Simulation summary

According to DFT-PBEsol, LiMg2Ag [Fm-3m] (ε = +1.5% along [111], all other strain components zero) has an electronic DOS in a window of about ±0.2 eV centered on the Fermi energy of 0.336 states/eV per atom, an average Fermi velocity of 10.43 10⁵ m/s, a strain energy per atom of 1.225 meV/atom and a σ_uniaxial (tensile > 0) of 1.543 GPa. At the DFT-PBE level, an atomically thin sheet of Sn2SeS3 (biaxial strain ε∥ = +1.5%) shows an ionization potential (IP) of 6.63 eV. According to PET-OMat-S (machine-learned potential), GeSi5N8 [Pm] (ε_biax = +2% in the (001) plane, all other strains zero) has a strain energy per atom of 13.65 meV/atom and a ⟨σ∥⟩ (tension positive) of 9.617 GPa. According to DFT-r2SCAN, cubic perovskite PbVO3 (spins antiparallel between neighbouring (001) planes) has an electronic DOS in a window of about ±0.4 eV centered on the Fermi energy of 0.356 states/eV per atom and a maximum local spin moment of 0.775 Bohr magnetons. According to r²SCAN+rVV10, Al2SeS [P-6m2] (-2.25% biaxial strain parallel to (0001)) has a strain energy per atom of 10.58 meV/atom and a ⟨σ∥⟩ (tension positive) of -3.293 GPa. At the DFT-PBEsol level, tetragonal tungsten silicide shows a volume per atom of 13.4 Å³/atom. Measurements on it find a volume of 13.48 Å³/atom (diffraction). At the MACE-MPA-0 (machine-learned potential) level, YMnBi2 [I4/mmm] (+4.5% biaxial strain in the (100) plane) shows a volume per atom of 27.0 Å³/atom. According to PET-OMAD-S (machine-learned potential), V2WC3 [P-62c] has a stiffness matrix element C44 of 186.7 GPa, a Voigt-Reuss-Hill Poisson ratio ν_VRH of 0.233, a longitudinal sound speed in the polycrystalline material of 7.803 km/s, an aggregate shear-wave velocity VS of 4.604 km/s and a θD^el of 719.3 K.